According to DFT-r2SCAN, PbZnSe₂ in P4/mmm, #123 has a lattice constant a of 4.120 Å, a lattice constant c of 5.785 Å, a density of 7.279 g/cm³ and a mean distance to the nearest neighbour of 2.893 Å.
At the optB88-vdW level, MnPt₃Co₂ in Pmm2, #25 shows a net magnetic moment of 1.32 μB/atom.
At the PET-OMat-S (machine-learned potential) level, Cs₂Rb₂NiPdSe₄ in Pmm2, #25 shows a lowest optical phonon at the zone centre (negative if imaginary) of 14.09 cm⁻¹.
According to DFT-PBEsol, PtTi in C2/m, #12 has a density of 13.20 g/cm³, a mean distance to the nearest neighbour of 2.619 Å, a lattice constant a of 9.274 Å, a lattice constant b of 2.778 Å, a lattice constant c of 4.789 Å and a β of the conventional cell of 97.76 °.
According to DFT-r2SCAN, Rb₂PdPtO₄ in C2, #5 (C2 order) has a formation energy of -1.02 eV/atom.
In experiments on CB4Cl6O (R3m), the volume is 22.69 Å³/atom (292 K, diffraction). According to r2SCAN+rVV10, CB₄Cl₆O in R3m, #160 has a volume of 20.7 Å³/atom.
At the DFT-r2SCAN level, RuIrO₄ in Cmmm, #65 shows a volume of 10.6 Å³/atom.
According to GAM, Sn4N in Cmce has a density of states within about 0.2 eV of the Fermi level of 0.405 states/eV per atom.
At the DFT-HSE06 level, Zr₄MoGa₃ in I4/mcm, #140 (at 4 GPa) shows a density of states within about 0.4 eV of the Fermi level of 0.709 states/eV per atom.
At the PET-OMat-S (machine-learned potential) level, Pb₂CdSnTe₄ in Imma, #74 (Imma order with 46% unlike pairs) shows a formation energy of -0.35 eV/atom.
At the r2SCAN+rVV10 level, Mn₃Al in P6₃/mmc, #194 (remark: not the ground state) shows a density of states within about 0.2 eV of the Fermi level of 0.681 states/eV per atom, a spin polarisation near the Fermi level of -51.66 % and a largest spin moment on one atom of 3.465 μB.
In experiments on LiNbS2 (P63/mmc), the volume is 15.49 Å³/atom (diffraction). According to WC, LiNbS₂ in P6̄m2, #187 has a volume of 15.9 Å³/atom.
At the DFT (LDA) level, CuGe₄Se₃Te₂ in I4mm, #107 (at 3 GPa) shows a computed band gap of 0.00 eV.
According to r2SCAN+D3(BJ), Hf₂Zr₂S₅Te₃ in Pm, #6 has a volume of 26.0 Å³/atom.
At the DFT-PBEsol level, TiSiO₄ in Pmmm, #47 (-3% biaxial strain in the (001) plane, other dimensions held) (remark: without LO-TO splitting) shows a highest zone-center phonon frequency of 958 cm-1.
At the DFT-r2SCAN level, PbMn₂Cl₆ in P3̄1m, #162 shows a lattice constant a of 6.534 Å, a lattice constant c of 6.236 Å, a density of 3.815 g/cm³ and a mean distance to the nearest neighbour of 2.572 Å.
According to TM, V₂In in Cmcm, #63 (remark: doubtful: the cell isn't fully relaxed) has a density of states within about 0.2 eV of the Fermi level of 0.945 states/eV per atom.
According to DFT-PBEsol, CsSrBi in P4/nmm has a shear modulus (Hill average) of 7.36 GPa, a Young's modulus (Hill average) of 18.93 GPa, an elastic constant C11 of 28.40 GPa, an elastic constant C12 of 4.85 GPa and an elastic constant C13 of 10.54 GPa.
At the BEEF-vdW level, PdCo₃Ni₃ in R3m, #160 shows a density of states within about 0.2 eV of the Fermi level of 1.170 states/eV per atom, a spin polarisation near the Fermi level of -72.99 % and a largest spin moment on one atom of 1.793 μB.
At the BEEF-vdW level, Hf2S2SeTe in Cm (Cm order with 50% unlike pairs) (remark: doubtful: it includes the strain energy of another functional's geometry) shows a formation energy of -1.16 eV/atom.
At the SCAN+rVV10 level, Sc2HfZr3Zn6 in I4mm shows a density of states within about 0.4 eV of the Fermi level of 0.659 states/eV per atom.
According to DFT-r2SCAN, Zr₂C₃ in Cmcm, #63 has a volume of 11.9 Å³/atom.
According to MACE-MPA-0+D3(BJ) (machine-learned potential), Sb₄Ta₂O₁₁ in P1̄, #2 has a volume of 14.6 Å³/atom.
At the DFT-PBEsol level, Co₂Al₃ in I4/mmm, #139 (at 4.5 GPa) shows a net magnetic moment of 0.19 μB/atom.
As measured, SiC (phase not stated) has a refractive index of 2.67 (at 589 nm). At the DFT (LDA) level, SiC in P3m1, #156 shows an onset of strong absorption (10 per μm) of 4.566 eV, a reflectance at 589 nm of 22.43 %, a refractive index at 589 nm of 2.800, an extinction coefficient at 589 nm of 0.000, a refractive index at 193 nm of 3.950 and an extinction coefficient at 193 nm of 1.880.
According to PET-OMat-S (machine-learned potential), Ta4ReWMnCu in Pmm2 (remark: without LO-TO splitting) has a highest zone-center phonon frequency of 263 cm-1.
At the rSCAN level, TiAgF₆ in Fm3̄m, #225 shows a density of states within about 0.2 eV of the Fermi level of 0.673 states/eV per atom.
At the PET-OMat-S (machine-learned potential) level, GaAl₂Sb₃ in P6₃mc, #186 shows a volume of 30.2 Å³/atom.
According to SCAN, Zr₆RuIn₂ in P6̄2m, #189 has a density of states within about 0.2 eV of the Fermi level of 1.125 states/eV per atom.
At the DFT (LDA) level, Ba₂Au₄Zn₃Ga in P4̄m2, #115 (remark: doubtful: it includes the strain energy of another functional's geometry) shows a formation energy of -0.49 eV/atom.
According to DFT-PBEsol, Ta5W4Ru in P4/mmm has a formation energy of -0.17 eV/atom.
At the DFT-PBEsol level, WCo₂ in Fd3̄m, #227 shows a computed band gap of 0.00 eV.